Computed values

ordered Mg0.5Zn0.5O [#115] (biaxially strained by -0.75% in the (001) plane) was studied in PBE, where its energy relative to the unstrained cell equals 0.486 meV/atom and its mean in-plane stress, positive in tension equals -0.782 GPa. Within SevenNet-l3i5 (machine-learned potential), Ag2 As1 Na1 S4 [#121] is found to have an energy of formation of -0.32 eV per atom. Al1 Cd1 S7 Y3 [#173] (biaxially strained by +0.75% in the (0001) plane) was studied in PBE (remark: doubtful), where its hole mass (harmonic mean over directions) equals 0.877 m_e. Within RPBE, As1 Li6 Nb1 O8 [#3] ([010] axis strained uniaxially by +1%) is found to have a mean electron mass of 1.48 electron masses. rhombohedral BaTiO3 (biaxially strained by +2.4% in the (0001) plane) was studied in rigid-ion Morse (force field) (remark: doubtful), where its lowest optical phonon at the zone centre (negative if imaginary) equals 173.7 cm⁻¹. C4 Ta3 W1 [#10] was studied in LDA, where its computed band gap equals 0.00 eV. Hg2 Mg1 S1 Te2 [#44] ([100] axis strained uniaxially by -1%) was studied in PBEsol, where its lattice constant a equals 4.422 Å, its lattice constant b equals 4.475 Å, its lattice constant c equals 18.45 Å, its density equals 6.484 g/cm³, its mean distance to the nearest neighbour equals 2.656 Å and its shortest distance from Hg to its first shell of neighbours equals 2.621 Å. Within PBEsol, TlInS2-III (biaxially strained by +1% in the (11-20) plane) is found to have a strain normal to the (11-20) plane of -0.808 %. Co3Pd [R-3m] was studied in EAM (force field), where its elastic constant C44 equals 53.94 GPa, its Poisson's ratio (Hill average) equals 0.349, its longitudinal speed of sound in a polycrystal equals 5.172 km/s, its transverse speed of sound in a polycrystal equals 2.492 km/s and its elastic Debye temperature equals 361.5 K. Within HSE06, Ba1 Mg1 S1 Te1 [#160] is found to have a computed band gap of 2.51 eV. Within MS2, B2 AlRu [Pm-3m] is found to have a density of states within about 0.2 eV of the Fermi level of 0.784 states/eV per atom and a mean Fermi velocity of 5.584 10⁵ m/s. Cl2 N2 Pb2 Si1 [#12] (P = 2 GPa) was studied in revPBE, where its volume equals 22.0 Å³ per atom. Within PBE, BiRuFe2O6 [R3] is found to have a lattice constant a of 5.347 Å, a lattice constant c of 14.37 Å, a density of 7.251 g/cm³ and a mean distance to the nearest neighbour of 1.997 Å. MoReSe4 [P-6m2] was studied in rev-vdW-DF2, where its energy of formation equals -0.38 eV per atom. Within LDA, Bi1 Sb1 Te3 [#8] (remark: doubtful) is found to have a density of states within about 0.2 eV of the Fermi level of 0.058 states/eV per atom. Na2H3CO4F [#11] (+2% (010) biaxial strain, out-of-plane dimension fixed) was studied in r²SCAN (remark: doubtful), where its hole mass (harmonic mean over directions) equals 6.504 m_e. PbZnTe2 [P63mc] was studied in rVV10, where its density equals 6.390 g/cm³, its mean distance to the nearest neighbour equals 2.803 Å, its lattice constant a equals 4.400 Å, its lattice constant c equals 16.36 Å and its mean distance from the Te site to its first shell of neighbours equals 2.709 Å. Within SevenNet-l3i5 (machine-learned potential), Cu3 S2 Se1 [#187] is found to have a volume of 18.1 Å³ per atom. Within PBE, Bi1 O4 Ta1 [#36] is found to have a mean electron mass of 0.82 electron masses. Nb2 S7 Se1 W2 [#156] ([1-100] axis strained uniaxially by +3%) was studied in MS2 (remark: doubtful), where its density of states within about 0.4 eV of the Fermi level equals 0.352 states/eV per atom. Within rev-vdW-DF2, ordered W0.75Mo0.25S2 [#25] (biaxially strained by +0.8% in the (010) plane) (remark: doubtful) is found to have a mean electron mass of 0.64 electron masses. hexagonal La2O3 [P-3m1] (+3% uniaxial strain along [11-20]) was studied in PBEsol, where its energy relative to the unstrained cell equals 3.956 meV/atom and its uniaxial stress, positive in tension equals 2.740 GPa. Ge1 Ni3 Pd3 Si2 [#174] was studied in revTPSS, where its volume equals 12.6 Å³ per atom. Within WC, Hf1 Mo2 V1 [#10] is found to have a density of states within about 0.2 eV of the Fermi level of 1.114 states/eV per atom and a mean Fermi velocity of 3.918 10⁵ m/s. Within GFN1-xTB (tight binding), zinc-blende CuCl [#216] ([001] axis strained uniaxially by +1%) (remark: without LO-TO splitting) is found to have a top optical phonon of 220 cm⁻¹. In the lab, unstrained CuCl (F-43m) shows a highest zone-centre phonon of 173 cm⁻¹ (single crystal, 80 K, Raman). C4 Ge1 Si4 Sn1 [#44] (biaxially strained by +2% in the (001) plane) was studied in PBE, where its lattice constant a equals 3.185 Å, its lattice constant b equals 18.40 Å, its lattice constant c equals 4.593 Å, its density equals 4.340 g/cm³, its mean distance to the nearest neighbour equals 2.010 Å and its shortest distance from C to its first shell of neighbours equals 1.888 Å. wurtzite GaN [P63mc] was studied in GFN1-xTB (tight binding), where its volume equals 13.0 Å³ per atom. Experimentally, GaN (P63mc) has a volume of 11.52 Å³/atom (diffraction). MgGeN2 [R-3m] was studied in PBEsol, where its hole mass (harmonic mean over directions) equals 0.693 m_e, its shear modulus (Hill average) equals 153.2 GPa, its Young's modulus (Hill average) equals 366.0 GPa, its energy relative to the Pna21 structure equals 199.4 meV/atom and its Poisson's ratio (Hill average) equals 0.195. ZrTi3Si4 [Pm] (+0.75% biaxial strain in the (001) plane) was studied in PBEsol, where its density of states within about 0.2 eV of the Fermi level equals 0.303 states/eV per atom, its energy relative to the unstrained cell equals 1.399 meV/atom and its mean in-plane stress, positive in tension equals 2.116 GPa. perovskite CdSnO3 was studied in PBE, where its volume equals 12.9 Å³ per atom. Within HSE06@PBE, Hf1 O6 Sr2 Zr1 [#14] is found to have a computed smallest direct gap of 5.827 eV. Within vdW-DF, F2 Pb1 [#225] (biaxially strained by -1.2% in the (001) plane) is found to have an energy relative to the unstrained cell of 1.757 meV/atom and a mean in-plane stress, positive in tension of -1.133 GPa.